Calculated properties

formula  symmetry  case  theory  remark  result  observed
Au1 Si1 Y1  P6_3mc, hexagonal  -  PBEsol  -  heat of formation -0.9 eV/atom  -
Ca1 Cd1 O2  P4/mmm, tetragonal  -  HSE12  -  computed bandgap 2.2 eV  Cd0.5Ca0.5O (alloy, Fm-3m): optical gap 2.83 eV
ordered InAs0.4Sb0.6  Imm2, orthorhombic  under biaxial strain of -4.5% in the (001) plane  HSE06  -  computed bandgap 0.0 eV  unstrained InAs0.4Sb0.6 (alloy, F-43m): optical gap 0.1 eV (298 K, approximate composition of gap minimum; may be raised by Moss-Burstein shift, optical absorption)
ordered Hf0.75Zr0.25O2  C2/m, monoclinic  -  GAM  without LO-TO splitting  highest optical phonon frequency at Γ 760 cm-1  -
Co1 In1 Sn4  P4/mmm, tetragonal  -  r2SCAN  -  (ρλ)_c 13.76 10⁻¹⁶ Ω m²  -
HfZr3Ti2N6  P-3m1  -  r2SCAN  -  average volume per atom 11 Å3/atom  -
Cu1 Hf1 Pd1 Sn2  I-4m2, tetragonal  -  r2SCAN  -  average volume per atom 19 Å3/atom  -
Ag2HgSiSTe3  Cm  -  PET-OMAD-S (machine-learned potential)  -  G_VRH 10.97 GPa; modulus of elasticity (Hill average) 29.35 GPa; Voigt-Reuss-Hill Poisson ratio ν_VRH 0.337; aggregate compressional wave velocity V_P 2.657 km/s; transverse acoustic velocity v_T in polycrystalline form 1.317 km/s; Debye temperature from elastic constants 144.6 K  -